When neutral antisite aluminum on the europium sublattice in EuAl$_2$Ge$_2$ (space group P$\bar{3}$m1, trigonal) (30-atom host supercell) is calculated with HSE06, the N(E) within ~0.4 eV of E$_F$ is 0.151 states/eV per atom, the spin polarization near the Fermi level is 22.39 %, the net magnetic moment of the simulation cell (spin only) is 35.29 Bohr magnetons and the largest single-site spin moment (m$_{max}$) is 6.947 Bohr magnetons.
When SrPuO$_4$ (space group R$\bar{3}$m, rhombohedral) is calculated with PBEsol (remark: doubtful), the N(E) within ~0.4 eV of E$_F$ is 0.634 states/eV per atom and the spin polarization near the Fermi level is 99.99 %.
When a neutral zinc vacancy in Ag$_4$Zn$_3$ (space group Cmmm, orthorhombic) (28-atom host supercell) is calculated with r2SCAN, the N(E) within ~0.4 eV of E$_F$ is 0.292 states/eV per atom.
We ran rVV10 on tantalum-site lead in 2H-tantalum(IV) selenide (25% Pb substitution) and found that its N(E) within ~0.4 eV of E$_F$ is 0.737 states/eV per atom.
We ran PBEsol on hafnium-site barium in Hf$_2$Si (dihafnium silicide) (space group I4/mcm, tetragonal) (site fraction 1/16) and found that its N(E) within ~0.4 eV of E$_F$ is 0.578 states/eV per atom.
We ran OFR2 on CaIrAl$_4$Si$_2$ (space group P4/mmm, tetragonal) and found that its N(E) within ~0.4 eV of E$_F$ is 0.216 states/eV per atom.
When Zr$_2$Ti$_3$NbN$_6$ (space group P3m1, trigonal) is calculated with PBEsol, the N(E) within ~0.4 eV of E$_F$ is 0.392 states/eV per atom.
We ran r2SCAN on As substituting for Bi in Pt5GaBi (space group P4/mmm) (1 in 4) and found that its N(E) within ~0.4 eV of E$_F$ is 0.334 states/eV per atom.
When tellurium-site iodine in La$_3$RuTe (space group C2/m, monoclinic) (site fraction 1/6) is calculated with TM (remark: doubtful: the cells may differ in a second way, such as a distortion that only some of them made, so their differences needn't come from the stated change), the N(E) within ~0.4 eV of E$_F$ is 0.735 states/eV per atom.
When GdFe2 (space group Fd-3m) is calculated with PBEsol, the N(E) within ~0.4 eV of E$_F$ is 1.156 states/eV per atom, the spin polarization near the Fermi level is -27.94 % and the largest single-site spin moment (m$_{max}$) is 6.742 Bohr magnetons.
When UPtAl (space group P$\bar{6}$2m, hexagonal) is calculated with MS-B86bl, the N(E) within ~0.4 eV of E$_F$ is 1.676 states/eV per atom, the spin polarization near the Fermi level is 66.42 % and the largest single-site spin moment (m$_{max}$) is 1.913 Bohr magnetons. Experiment gives it an ordered moment of 1.18 μB (for U, 2 K, polarised neutron diffraction in 9.6 T).
When IrGaO4 (space group I41md) is calculated with HSEsol (remark: doubtful: the average over energy may be far from the value at the Fermi level itself, and can even change the other way), the N(E) within ~0.4 eV of E$_F$ is 0.178 states/eV per atom.